Calculations on monoclinic Mn<sub>5</sub>Ni<sub>2</sub>Zn<sub>2</sub>Al [C2/m, monoclinic] with r²SCAN yield an atomic volume of 13.5 Å³/atom.

With r2SCAN+U, we obtain for monoclinic FeF<sub>2</sub> [P2/m, monoclinic] an atomic volume of 12.3 Å³/atom. As measured, FeF2 (P42/mnm) has a volume of 12.16 Å³/atom (diffraction).

Calculations on RbSb4F13 [I4/m] with r2SCAN+D3 yield an atomic volume of 16.2 Å³/atom. In the lab, it shows a volume of 16.92 Å³/atom (diffraction).

Calculations on hexagonal LuGaS<sub>2</sub> [P6<sub>3</sub>/mmc, hexagonal] with HSE yield an atomic volume of 23.2 Å³/atom.

Calculations on tetragonal LuBiGeWO<sub>8</sub> [I-4, tetragonal] with r²SCAN yield an atomic volume of 12.2 Å³/atom.

Calculations on cubic ordered TlI<sub>0.5</sub>Br<sub>0.5</sub> [Fm-3m, cubic] with r2SCAN+rVV10 yield an atomic volume of 33.8 Å³/atom.

Calculations on rhombohedral Ag<sub>2</sub>Pb<sub>3</sub>Se<sub>4</sub> [R-3m, rhombohedral] with r2SCAN+rVV10 yield an atomic volume of 26.2 Å³/atom.

With r2SCAN+U+rVV10, we obtain for tetragonal CrSbO<sub>4</sub> [I4<sub>1</sub>md, tetragonal] an atomic volume of 10.8 Å³/atom.

With r2SCAN+rVV10, we obtain for rhombohedral Rb<sub>2</sub>HgNiCl<sub>6</sub> [R-3m, rhombohedral] an atomic volume of 26.1 Å³/atom.

Calculations on MgBe3Se4 [I-42m] with r2SCANh yield an atomic volume of 19.3 Å³/atom.

With LDA, we obtain for cubic ScNbCo<sub>4</sub> [F-43m, cubic] an atomic volume of 12.1 Å³/atom.

Calculations on Heusler Co2FeIn [Fm-3m] with GGA-PBE yield an atomic volume of 13.3 Å³/atom. Experiment gives it a volume of 11.67 Å³/atom (diffraction).

Calculations on ThCoSn [P-62m] with r²SCAN yield an atomic volume of 21.0 Å³/atom.

Calculations on orthorhombic BaBr2 [Pnma] with r2SCAN+rVV10 yield an atomic volume of 33.6 Å³/atom. In experiments on BaBr2 (Pnma), the volume is 33.90 Å³/atom (diffraction).

With r2SCAN+rVV10, we obtain for orthorhombic NaAlF<sub>4</sub> [Cmcm, orthorhombic] an atomic volume of 11.7 Å³/atom. In the lab, NaAlF4 (Cmcm) shows a volume of 11.84 Å³/atom (diffraction).

With r²SCAN, we obtain for rhombohedral LiCo<sub>2</sub>Sb<sub>6</sub> [R-3, rhombohedral] an atomic volume of 21.4 Å³/atom.